Simulation summary

According to HSE06, Th(SeO3)F2 [P-1, no. 2] has a calculated direct gap E_g^dir of 5.98 eV.

According to r²SCAN+rVV10, Hg3VS2F6 [C2/m, no. 12] has a calculated direct gap E_g^dir of 0.79 eV.

Measurements on CaTiO3 (Pnma) find a density of 4 g/cm³. Measurements on CaTiO3 (orthorhombic perovskite, Pnma) find a smallest direct gap of 3.5 eV (Gamma-Gamma, approximate). At the HSE06 level, calcium titanate [R-3, no. 148] shows a calculated direct gap E_g^dir of 5.48 eV, a density of 3.74 g/cc and an E_compound − E_competing phases of 34 meV atom⁻¹.

According to HSE06, Cs2CdIBr3 [P4/nmm, no. 129] has a calculated direct gap E_g^dir of 3.30 eV.

According to HSE06, LiB3C [Pnma, no. 62] has a calculated direct gap E_g^dir of 2.26 eV.

At the HSE06 level, Cs2CuAsSe4 [Fddd] shows a calculated direct gap E_g^dir of 1.37 eV.

According to HSE06, CaBi2Te4 (calcium bismuth telluride) [R-3m, no. 166] has a calculated direct gap E_g^dir of 1.41 eV.

According to r²SCANh, La2ThN3Cl [R3m, no. 160] has a calculated direct gap E_g^dir of 2.67 eV, a density of 6.85 g/cc and an E_compound − E_competing phases of 11 meV atom⁻¹.

At the r2SCAN level, Ca7NbSi2N9 [P2_1/m, no. 11] shows a calculated direct gap E_g^dir of 2.41 eV.

According to r2SCAN, LiCoPdF6 (lithium cobalt palladium fluoride) [Cmmm, no. 65] has a calculated direct gap E_g^dir of 0.35 eV.

According to r2SCAN, Ba2Bi2O7 (barium bismuth oxide) [Imma, no. 74] has a calculated direct gap E_g^dir of 0.88 eV.

According to HSE06, HfZr2O5Te [Pmmn, no. 59] has a calculated direct gap E_g^dir of 1.72 eV.

At the HSE06 level, Rb3LiBe4As4 (rubidium lithium beryllium arsenide) [P2_1/m, no. 11] shows a calculated direct gap E_g^dir of 1.64 eV.

At the HSE06 level, CoMn3Te4 (cobalt manganese telluride) [P-42m, no. 111] shows a calculated direct gap E_g^dir of 1.96 eV.

According to HSE06, NaLuTe2 (sodium lutetium telluride) [R-3m, no. 166] has a calculated direct gap E_g^dir of 3.23 eV.

At the HSE06 level, Ra2SbI [R-3m, no. 166] shows a calculated direct gap E_g^dir of 1.68 eV.

According to r²SCAN+U, LiCoAlF6 (lithium cobalt aluminum fluoride) [R3, no. 146] has a calculated direct gap E_g^dir of 4.06 eV.

At the HSE06 level, O3-NaScO2 [R-3m, no. 166] shows a calculated direct gap E_g^dir of 6.58 eV, a density of 3.55 g/cc and an E_compound − E_competing phases of -186 meV atom⁻¹.

At the HSE06 level, RbPd2F5 [Imma] shows a calculated direct gap E_g^dir of 2.54 eV.

At the HSE06 level, Ba2CdO2S [P6_3mc, no. 186] shows a calculated direct gap E_g^dir of 3.41 eV.

At the HSE06 level, MgSi(BO3)2 [R-3, no. 148] shows a calculated direct gap E_g^dir of 8.11 eV, a density of 3.45 g/cc and an E_compound − E_competing phases of 88 meV atom⁻¹.

According to HSE06, BiHgO2Br [C2/c, no. 15] has a calculated direct gap E_g^dir of 2.93 eV.

According to r2SCAN, AgBe3AlO5 [R3m] has a calculated direct gap E_g^dir of 3.34 eV.

In the lab, BiCuSeCl2 (Pnma) shows a band gap of 1.33 eV (powder, 300 K, diffuse reflectance). At the HSE06 level, BiCuSeCl2 [Pnma, no. 62] shows a calculated direct gap E_g^dir of 1.79 eV.